Computed values

vdW-DF3-opt2 run on NdGaO3 in Pnma finished: longitudinal speed of sound = 6.15 km/s, transverse speed of sound = 3.30 km/s, Debye temperature = 481 K; vs expt.: Debye temperature = 514.2 K (77 K, from elastic constants, ultrasonic elastic constants)
revPBE run on rhombohedral Sb finished: elastic constant C33 = 25.3 GPa, elastic constant C44 = 22.0 GPa, elastic constant C66 = 29.9 GPa; vs expt.: C33 = 44.6 GPa (rhombohedral, single crystal), C44 = 39.3 GPa (single crystal, 295 K), C66 = 34.2 GPa (single crystal, 298 K)
DFT (r2SCAN) run on brownmillerite-type Fe2Ca2O5 finished: volume = 12.3 Å³/atom; vs expt.: volume = 12.40 Å³/atom (diffraction)
vdW-DF3-opt2 run on chlorargyrite (AgCl) finished: lattice constant a = 5.512 Å; vs expt.: a = 5.556 Å (rock salt)